Computed values

Within DFT (PBEsol), Al<sub>6</sub>GaP<sub>4</sub>As<sub>3</sub> [R3m] is found to have an orientationally averaged effective hole mass (harmonic average) of 0.328 m_e. tungsten carbide [P6<sub>3</sub>/mmc] was studied in WC, where its near-Fermi-level density of states (DOS, window half-width ≈ 0.2 eV) equals 0.288 states/eV per atom. Within rev-vdW-DF2, GaRhLi<sub>2</sub> [F-43m] is found to have a near-Fermi-level density of states (DOS, window half-width ≈ 0.2 eV) of 0.334 states/eV per atom and an average Fermi velocity of 7.692 10⁵ m/s. SnAlLiSe<sub>4</sub> [I-4] was studied in PET-MAD-S 1.6 (machine-learned potential), where its c<sub>44</sub> equals 25.99 GPa, its Poisson's ratio (Voigt–Reuss–Hill average) equals 0.251, its polycrystalline longitudinal sound velocity equals 3.327 km s⁻¹, its polycrystalline transverse sound velocity equals 1.919 km s⁻¹ and its Debye temperature from elastic constants equals 212.1 K. Within MACE-MPA-0 (machine-learned potential), VAlNa<sub>2</sub>O<sub>4</sub> [P2/m] (remark: not the ground state) is found to have a Debye temperature from elastic constants of 669.0 K. Within r2SCAN+D3(BJ), silicon disulfide [Pa-3] is found to have a relative energy vs. the P6322 polymorph of 194.4 meV per atom. Within r2SCAN meta-GGA, K2BiRuO6 [Fm-3m] (on the lattice of K2NbRuO6) is found to have a K<sub>0</sub> of 195 GPa. Within DFT (PBEsol), Ag<sub>8</sub>Ni [I4/mmm] is found to have a softest optical mode frequency at q = 0 (negative if unstable) of 89.31 cm⁻¹, a reflectance (589 nm) of 81.70 %, a real part of the complex refractive index at 589 nm of 0.949, a 589 nm extinction coefficient of 4.116 and a 193 nm extinction coefficient of 1.417. Within DD-r2SCANH, SnC<sub>2</sub>N<sub>2</sub>S<sub>2</sub> [P-1] is found to have a theoretical E<sub>g</sub> (direct) of 3.833 eV. When it is measured, the optical gap is 3.37 eV (powder, diffuse reflectance). Xe [Fm-3m] was studied in rVV10, where its average volume per atom equals 55 A^3/atom. Within DFT-LDA, carbon ditelluride [Cmce] (external pressure of 4 GPa) is found to have a near-Fermi-level density of states (DOS, window half-width ≈ 0.2 eV) of 0.156 states/eV per atom. Within r2SCAN meta-GGA, Al2SnTe [I-42d] is found to have a K<sub>0</sub> of 47 GPa. Within DFT (PBEsol), SnGe<sub>3</sub>SSe<sub>3</sub> [I4mm] is found to have an average volume per atom of 22 A^3/atom. Within PET-OMat-S (machine-learned potential), CoPtAs [F-43m] (on the lattice of CoNiAs) is found to have a polycrystalline longitudinal sound velocity of 5.508 km s⁻¹, a polycrystalline transverse sound velocity of 1.955 km s⁻¹ and a Debye temperature from elastic constants of 279.6 K. Within HSE06 hybrid DFT, CoLa<sub>2</sub>N<sub>3</sub> [Immm] is found to have an average volume per atom of 15 A^3/atom. RuSr<sub>2</sub>S<sub>4</sub> [I4/mmm] was studied in DFT (PBEsol), where its average volume per atom equals 22 A^3/atom. SnAlLaCa [Amm2] was studied in AM05, where its near-Fermi-level density of states (DOS, window half-width ≈ 0.2 eV) equals 0.606 states/eV per atom and its average Fermi velocity equals 2.956 10⁵ m/s. Within r2SCAN meta-GGA, In8AlGaAs10 [Cm, monoclinic] is found to have an average volume per atom of 27 A^3/atom. NpAu2Ge2 [I4/mmm] was studied in HSE06 hybrid DFT (remark: not the ground state; doubtful: the cells may be in different spin or electronic states, so their differences needn't come from the stated change), where its average volume per atom equals 20 A^3/atom. Within PBEsol+DMFT, WVTe4 [Cm] is found to have a maximum dynamically screened moment of a d shell in the paramagnetic state of 0.273 μB, an instantaneous d-shell moment (maximum over sites) of 1.881 μB and a quasiparticle mass renormalisation of 1.158. Within r2SCAN meta-GGA, Ni5Te8 [C2/m] (remark: doubtful: it includes the strain energy of another functional's geometry) is found to have a heat of formation of -0.2 eV/atom. Within PET-OMat-S (machine-learned potential), cobalt digermanide [P4<sub>2</sub>/mnm] (biaxially strained by +2% in the (001) plane) is found to have an average volume per atom of 17 A^3/atom. Within MACE-MPA-0 (machine-learned potential), IrZr<sub>3</sub> [Pm-3n] is found to have a softest optical mode frequency at q = 0 (negative if unstable) of 39.66 cm⁻¹. Within r2SCAN+D3(BJ), Bi<sub>4</sub>P<sub>2</sub>Se<sub>3</sub> [P-3m1] is found to have a heat of formation of -0.2 eV/atom. Within DFT (PBEsol), Li2O [Pnma] (+1.5% uniaxial strain along [001]) is found to have an E<sub>strain</sub> of 0.506 meV per atom and an axial stress under uniaxial loading (tensile positive) of 1.980 GPa. Within EAM (force field), PtCu<sub>3</sub>Ag<sub>3</sub> [Cmcm] (biaxially strained by +1% in the (100) plane) is found to have an E<sub>strain</sub> of 0.902 meV per atom and an avg. in-plane stress (+ = tension) of 0.979 GPa. Within DFT (PBEsol), Ga2B5N6P [R3m] (+1% biaxial strain in the (0001) plane) is found to have a near-Fermi-level density of states (DOS, window half-width ≈ 0.4 eV) of 0.043 states/eV per atom, an E<sub>strain</sub> of 2.278 meV per atom and an avg. in-plane stress (+ = tension) of 4.876 GPa. VNbLi<sub>2</sub>Te<sub>4</sub> [P-6m2] was studied in r2SCAN meta-GGA, where its softest optical mode frequency at q = 0 (negative if unstable) equals 35.82 cm⁻¹. C<sub>28</sub>H<sub>18</sub>P<sub>6</sub> [P-1] was studied in r2SCAN+D3(BJ) (remark: doubtful), where its average electron effective mass equals 0.56 m_e. Within HSE06 hybrid DFT, Ir<sub>8</sub>Te<sub>5</sub>S<sub>7</sub> [P1] (biaxially strained by +1.2% in the (001) plane) is found to have a theoretical E<sub>g</sub> (direct) of 0.571 eV and a median energy of optical excitations of 3.058 eV. Within MACE-MPA-0 (machine-learned potential), Si<sub>4</sub>Ge<sub>3</sub>Sn [Cmm2] is found to have a heat of formation of 0.1 eV/atom. Within DFT (PBEsol), HZn2PSe5 [P-1] is found to have a heat of formation of -0.2 eV/atom.